Simulation summary

RbHoO₂ [R3̄m, #166] / r2SCAN meta-GGA / density 6.96 g/cc / energy relative to competing phases -109 meV atom⁻¹
Rb2InH2(BH4) [P21/m] / a fit to the RPA's screening (on r²SCAN's bands) / reciprocal screening length 1.04 Å⁻¹
PbF₂ [P4/nmm, #129] / HSE06 hybrid DFT / net spin moment 0.0 μ_B/atom
UB [Cmcm] / r2SCAN meta-GGA / volume 14 Å³ per atom
Np₂Ni₂Sn [P4/mbm, #127] / r2SCAN meta-GGA / volume 20 Å³ per atom
Nb₂Te₂I₃Cl₃ [P1̄, #2] / r²SCAN+D4 / density 4.67 g/cc / energy relative to competing phases 34 meV atom⁻¹
MgTiH4 [P4/mmm], no spin / r2SCAN meta-GGA / volume 8 Å³ per atom
Cs2SeCl6 [Fm-3m] / r²SCAN+rVV10 / volume 30 Å³ per atom; vs lab value: volume 30.00 Å³/atom (diffraction)
Cs₅Fe₄S₉ [Immm, #71] / r2SCAN meta-GGA / density 3.47 g/cc / E_coh per atom 3.72 eV per atom
Rb₂Pt₃O₈ [C2/m, #12] / r²SCAN+rVV10 / volume 16 Å³ per atom
delta-MoN [P6₃mc, #186] / DFT (PBE) / density 9.02 g/cc / energy relative to competing phases -57 meV atom⁻¹ / E_coh per atom 6.20 eV per atom / Fermi-level density of states 0.37 per eV per atom; vs lab value: MoN (hexagonal): density 9.18 g/cm³ (theoretical (full) density)
LiYCu₂P₂ [P3̄m1, #164] / r2SCAN meta-GGA / G-modulus 62 GPa / Young modulus 152 GPa
HfRhIn [F4̄3m, #216] / r2SCAN meta-GGA / density 10.41 g/cc / energy relative to competing phases 217 meV atom⁻¹ / E_coh per atom 5.24 eV per atom / Fermi-level density of states 1.44 per eV per atom
Ag₂S₃O₁₀ [C2, #5] / r²SCAN+rVV10 / net spin moment 0.0 μ_B/atom
CoCl₂·2H₂O [I4̄m2, #119] / r2SCAN meta-GGA / calculated electronic band gap 1.7 eV
W₂Ge [I4/mcm, #140] / r2SCAN meta-GGA / E_form 0.3 eV per atom
L21 Cu₂ZrAl / DFT (PBE) / density 6.67 g/cc / energy relative to competing phases -4 meV atom⁻¹ / E_coh per atom 4.54 eV per atom / Fermi-level density of states 0.33 per eV per atom
CsNaCoO₃ [P2₁, #4] / r²SCAN+rVV10 / E_form -1.5 eV per atom
NaCuAl₂Te₄ [I4̄2m, #121] / HSEsol / calculated smallest direct band-gap energy Eg,dir 1.68 eV / density 4.54 g/cc
Pb₂FeSbO₆ [Amm2, #38] / r²SCAN+U / net spin moment 0.0 μ_B/atom
La₃Pd₃Bi₄ [I4̄3d, #220] / HSE06 hybrid DFT / calculated electronic band gap 0.0 eV
TmPt2In [Fm-3m] / DFT (PBE) / density 14.54 g/cc / energy relative to competing phases 33 meV atom⁻¹ / Fermi-level density of states 0.44 per eV per atom
TmMn₆GaGe₅ [Cm, #8] / r2SCAN meta-GGA (remark: 4f moments left out) / net spin moment 0.0 μ_B/atom
RbLiGd₂O₄ [Cmcm, #63] / DFT (PBE) / volume 16 Å³ per atom
hexagonal MnNiGe [P6₃/mmc, #194] / r2SCAN meta-GGA / E_form -0.3 eV per atom
Zn₄ON₂ [R3m, #160] / r²SCAN+rVV10 / density 6.22 g/cc / E_coh per atom 3.24 eV per atom / Fermi-level density of states 0.012 per eV per atom
CsRbNi₂F₆ [Fm3̄m, #225] / HSE06 hybrid DFT / calculated electronic band gap 6.0 eV
HfVMo [Imma, #74] / DFT (PBE) / G-modulus 52 GPa / Young modulus 143 GPa
MnGa₂F₈ [P1̄, #2] / r²SCAN+rVV10 / E_form -2.9 eV per atom
EuRu2Ge2 [Fddd] / r2SCAN meta-GGA / E_form -0.6 eV per atom
MgMn₃O₄ [P4̄m2, #115] / DFT (PBE) / density 4.18 g/cc / energy relative to competing phases 43 meV atom⁻¹ / E_coh per atom 4.90 eV per atom
LiCoSn₄ [I4/mcm, #140] / r2SCAN meta-GGA / E_form 0.0 eV per atom